DFT results

compound	symmetry	theory	bulk modulus [GPa]	observed
K2NiF4-type Ca2SiO4	I4/mmm, No. 139	DFT (r2SCAN)	172	Ca2SiO4 (P21/c): bulk modulus = 103 GPa (powder)
Mn2F5	P-1, No. 2	r2SCAN+U	68	-